Calculated properties

Compound; Space group; Method; Remark; Result; experiment
Ca3 Fe12 Li1 O48 Ti16; Fmm2; r2SCAN+U; the magnetic order is undecided; "largest atomic moment 3.93 μB; magnetisation 0.32 T; lead of parallel spins over the best other order -2 meV per magnetic atom"; -
Al2 Cu2 Fe1; I4/mmm; r2SCAN; -; "largest atomic moment 1.05 μB; magnetisation 0.00 T; size of the spin polarisation at Fermi level 0.00 %; lead of parallel spins over the best other order -109 meV per magnetic atom"; -
Co2Pt3O8; R-3m; r2SCAN+U; -; "largest atomic moment 2.44 μB; magnetisation 0.00 T; lead of parallel spins over the best other order -10 meV per magnetic atom"; -
Fe2 Pt7; P-31m; r2SCAN; -; "largest atomic moment 3.44 μB; magnetisation 0.80 T; size of the spin polarisation at Fermi level 14 %; lead of parallel spins over the best other order 11.1 meV per magnetic atom"; -
Ag1 S14 Ta7; P63/m; r2SCAN; -; "largest atomic moment 0.28 μB; magnetisation 0.00 T; size of the spin polarisation at Fermi level 0.00 %; lead of parallel spins over the best other order -8 meV per magnetic atom"; -
Mg5Cd2NiO8; P4/mmm; r2SCAN+U; -; "largest atomic moment 1.65 μB; magnetisation 0.00 T; lead of parallel spins over the best other order -82 meV per magnetic atom"; -
Ge1 Mg7 Na1 O32 V15; P1; r2SCAN+U; -; "largest atomic moment 1.51 μB; magnetisation 0.04 T; lead of parallel spins over the best other order -18 meV per magnetic atom"; -
LaUS2; R-3m; r2SCAN; -; "largest atomic moment 2.51 μB; magnetisation 0.37 T; size of the spin polarisation at Fermi level 13 %; lead of parallel spins over the best other order 10 meV per magnetic atom"; -
Ge8 Ru15 Ti9; Amm2; r2SCAN; -; "largest atomic moment 1.08 μB; lead of parallel spins over the best other order -5.7 meV per magnetic atom"; -
alpha-NaFeO2; R-3m; r2SCAN; -; "largest atomic moment 3.90 μB; magnetisation 0.00 T; lead of parallel spins over the best other order -18 meV per magnetic atom"; "saturation moment per atom 1.25 μB (in a saturating field, pulsed-field magnetization to 25 T); NaFeO2 (β, Pna21): ordered moment 4.2 μB (for Fe, 290 K)"
CoSc2O4; P4122; r2SCAN+U; the magnetic order is undecided; "largest atomic moment 2.61 μB; magnetisation 0.42 T; lead of parallel spins over the best other order -1 meV per magnetic atom"; -
Fe1 O4 Ta1; P2/c; HSE06; -; "largest atomic moment 4.06 μB; magnetisation 0.00 T; lead of parallel spins over the best other order -12 meV per magnetic atom"; Fe1 O4 Ta1 (P42/mnm): ordered moment 2.96 μB (for Fe, 77 K)
CaYNi4; R-3m; r2SCAN; -; "largest atomic moment 0.12 μB; magnetisation 0.04 T; size of the spin polarisation at Fermi level 29 %"; -
MgHg2Cd8RhS12; P1; r2SCAN+rVV10; -; "largest atomic moment 1.64 μB; magnetisation 0.00 T; lead of parallel spins over the best other order -10 meV per magnetic atom"; -
Au2 Ru1 Ti2; I4/mmm; r2SCAN; the magnetic order is undecided; "largest atomic moment 0.26 μB; magnetisation 0.00 T; size of the spin polarisation at Fermi level 16 %; lead of parallel spins over the best other order 1 meV per magnetic atom"; -
Ac2 Co1 Si1; P63/mmc; r2SCAN+rVV10; the magnetic order is undecided; "largest atomic moment 0.78 μB; magnetisation 0.02 T; size of the spin polarisation at Fermi level 13 %; lead of parallel spins over the best other order -3 meV per magnetic atom"; -